First-principles data

At the PET-OMat-S (machine-learned potential) level, rock-salt thallium(I) chloride shows a V/N of 35 Å³ per atom. As measured, TlCl (Pm-3m) has a volume of 29.68 Å³/atom (diffraction). At the PBEsol level, Zr2Ni3Cu3 (R32) shows a V/N of 13 Å³ per atom. According to BEEF-vdW, the Sc-Cd-In compound Sc3Cd2In (P4/mmm, no. 123) (ε_biax = -1.2% in the (100) plane) has a V/N of 22 Å³ per atom. At the PBEsol level, Na2BeGeP2 (P3m1, no. 156) shows a V/N of 19 Å³ per atom. At the LDA level, gold germanide (AuGe4) (Ccce, no. 68) shows a V/N of 18 Å³ per atom. According to r2SCAN+D3(BJ), C7H9NO2S (P1) has a V/N of 9 Å³ per atom. When it is measured, the volume is 10.14 Å³/atom (295 K, diffraction). At the HSE06 level, cesium lead tribromide (R-3c, no. 167) shows a V/N of 42 Å³ per atom. In the lab, CsPbBr3 (Pnma) shows a volume of 39.83 Å³/atom (diffraction). According to SevenNet-0 (machine-learned potential), magnesium scandium oxide (MgSc3O) (Pm-3m, no. 221) has a V/N of 17 Å³ per atom. At the OFR2 level, the Sr-Pd-Li compound Sr2PdLi (P4/mmm, no. 123) shows a V/N of 30 Å³ per atom. At the PET-OMat-S (machine-learned potential) level, Ba3SrCo2O9 (P-3m1) shows a V/N of 15 Å³ per atom. At the LDA level, Hg2Pb3SSe4 (R3m) shows a V/N of 32 Å³ per atom. At the PET-OMAD-S+D3(BJ) (machine-learned potential) level, OCl2 (I41/amd, no. 141) shows a V/N of 19 Å³ per atom.